Computed values

Formula; Space group; observed; Theory; Remark; Mean atomic volume [Å³/atom]
Ni1 Se2 Zn1; No. 166; -; PBE; -; 17
Pb4 S2 Se1 Te1; No. 47; -; SevenNet-0 (machine-learned potential); -; 30
Cd3 Hg1 Te5 Zn1; No. 8; -; PBEsol; -; 33
K1 Na1 Se1; No. 216; K1 Na1 Se1 (Pnma): volume = 28.00 Å³/atom (diffraction); PBEsol+D3; -; 31
Ge1 Mo1 Si1; No. 31; -; LDA; -; 14
GeCSi6; Cm; -; r2SCAN; -; 18
Cs2 F1 I1; No. 166; -; SevenNet-0 (machine-learned potential); -; 42
zinc-blende SiGe; F-43m; -; GFN1-xTB (tight binding); -; 23
tetragonal SrTiO3; I4/mcm; volume = 11.84 Å³/atom (diffraction); MACE-MPA-0 (machine-learned potential); -; 12
I2 Mn1; No. 164; -; rev-vdW-DF2; not the ground state; 33
Bi1 Ge1 Sb1 Te4; No. 160; -; LDA; -; 30
CsLiCl2; P4/nmm; -; PBEsol; -; 27